crystal	symmetry	expt.	theory	atomic volume [Å^3/atom]
AgGaSi3H2Br3	P-1, #2	-	r2SCAN meta-GGA	22.8
Sc2GeSe4	R-3m, #166	-	r²SCAN+rVV10	23.7
Cu2Ti5O12	P21/c	-	r²SCAN+U+rVV10	10.3
hexagonal MnPtGa	P63/mmc	volume = 15.08 Å³/atom (diffraction)	r2SCAN meta-GGA	15.1
CsPd2GeAs	P2_1/m, #11	-	r2SCAN meta-GGA	26.9
Ba7LaIn4Ta4O24	P-42m, #111	-	r2SCAN meta-GGA	14.3
Na2TiO3	Cc, #9	-	r2SCAN meta-GGA	14.6
Cs2LaPd5As2	I4/mmm, #139	-	r2SCAN meta-GGA	25.1
sodium bismuth sulfide	C2/m, #12	-	r²SCAN+rVV10	23.2
Ca2Y3Ni10Ir2	Imm2, #44	-	r2SCAN meta-GGA	15.9
Mn3TiN4	Pm-3m, #221	-	r2SCAN meta-GGA	9.3
CaSnSe2	I4_1/amd, #141	-	r²SCAN+rVV10	26.5